Q: What does r²SCAN give for NaCl-type GaN (+2% uniaxial strain along [001])?
A: The strain energy is 2.837 meV atom⁻¹ and the stress along the uniaxial loading direction (positive for tension) is 4.696 GPa.

Q: What does r²SCAN give for MgHfIrGa in F-43m?
A: The electron effective mass is 1.42 m_0.

Task: estimate the r2SCAN+rVV10 result for SnGeO4 in Cmmm.
Answer: mean atomic volume 10.6 Å^3/atom

Task: estimate the SevenNet-0 (machine-learned potential) result for KInO2 in P63/mmc.
Answer: modulus of rigidity (Hill average) 39.40 GPa, aggregate Young's modulus Y (VRH) 102.2 GPa, c11 162.3 GPa, c12 70.94 GPa, c13 37.86 GPa and c33 145.9 GPa

Q: What does OFR2 give for BaNi3 in R-3m (+1% uniaxial strain along [0001])?
A: The computed band gap Eg is 0.00 eV.

Q: What does HSE give for ZrRhAuZn in I-4m2?
A: The computed band gap Eg is 0.00 eV.

Q: What does r²SCAN give for MgLaMn₂Al in I-4m2 (remark: doubtful: it relaxed to a cell whose proportions differ from the given one's by over 8%)?
A: The mean atomic volume is 22.4 Å^3/atom.

Task: estimate the r²SCAN result for Ir₂Al₂Ge in P-3m1.
Answer: near-Fermi-level density of states (DOS, window half-width ≈ 0.2 eV) 0.360 states/eV per atom

Task: estimate the HSE result for B31 NiSi (-1% uniaxial strain along [100]).
Answer: mean atomic volume 11.8 Å^3/atom
When unstrained NiSi (Pnma) is measured, the volume is 12.09 Å³/atom (diffraction).

Q: What does r²SCAN give for Sc₅TiIn₂N₂ in I4/mmm?
A: The mean atomic volume is 17.2 Å^3/atom.

Q: What does GGA-PBEsol give for Na₂PdF₃Br in Amm2?
A: The mean atomic volume is 16.5 Å^3/atom.

Task: estimate the LDA result for PbSiO₄ in C222₁ (remark: doubtful: it relaxed to a cell whose proportions differ from the given one's by over 8%).
Answer: mean atomic volume 13.6 Å^3/atom

Q: What does HSE give for NaKInGaF₆ in F-43m?
A: The computed band gap Eg is 5.15 eV.

Task: estimate the SCAN result for beta-HgS (+1% uniaxial strain along [001]).
Answer: mean atomic volume 25.8 Å^3/atom
As measured, unstrained HgS (F-43m) has a volume of 25.05 Å³/atom (diffraction).

Q: What does r²SCAN give for Pb₄SnS₃Se₂ in I4mm?
A: The computed minimum vertical band gap is 0.225 eV.

Q: What does GFN1-xTB (tight binding) give for Ti₄C₃ in C2/m?
A: The mean atomic volume is 11.2 Å^3/atom.

Q: What does r²SCAN give for NbRhPtZn in I-4m2?
A: The e-ph resistivity at room temperature (I ∥ ab) is 42.15 μΩ cm, the c-axis electron-phonon resistivity at room temperature is 16.50 μΩ cm, the λep is 0.221 and the 300 K electron mean free path is 11.42 nm.

Q: What does rigid-ion Morse (force field) give for SrSnO₃ in C2/m (remark: doubtful: it relaxed to a cell whose proportions differ from the given one's by over 8%)?
A: The mean atomic volume is 15.2 Å^3/atom.
In experiments on SrSnO3 (Pnma), the volume is 13.13 Å³/atom (diffraction).

Task: estimate the r²SCAN result for In₂AlGaTe₄ in I-42m.
Answer: a 8.576 Å, c 6.769 Å, D_calc 5.582 g cm⁻³ and mean nearest-neighbor separation 2.830 Å

Task: estimate the MACE-MPA-0 (machine-learned potential) result for GeGa₂O₄ in Ama2 (+1% biaxial strain in the (010) plane).
Answer: strain energy 1.116 meV atom⁻¹ and average in-plane normal stress (+ tensile, − compressive) 1.149 GPa

Task: estimate the PBEsol+SOC result for B₂AsSb in P-4m2 (-0.75% uniaxial strain along [001]).
Answer: computed band gap Eg 0.60 eV

Task: estimate the LDA result for Ba₂CoSn in R3m (remark: doubtful).
Answer: mean atomic volume 36.1 Å^3/atom

Task: estimate the HSE result for Mo2RhCo in Pmmm (+2.4% uniaxial strain along [001]) (remark: without LO-TO splitting).
Answer: highest Γ-point phonon frequency 235 cm⁻¹

Task: estimate the HSE result for HfZr₂TiN₂ in Pm.
Answer: E_f -1.31 eV/atom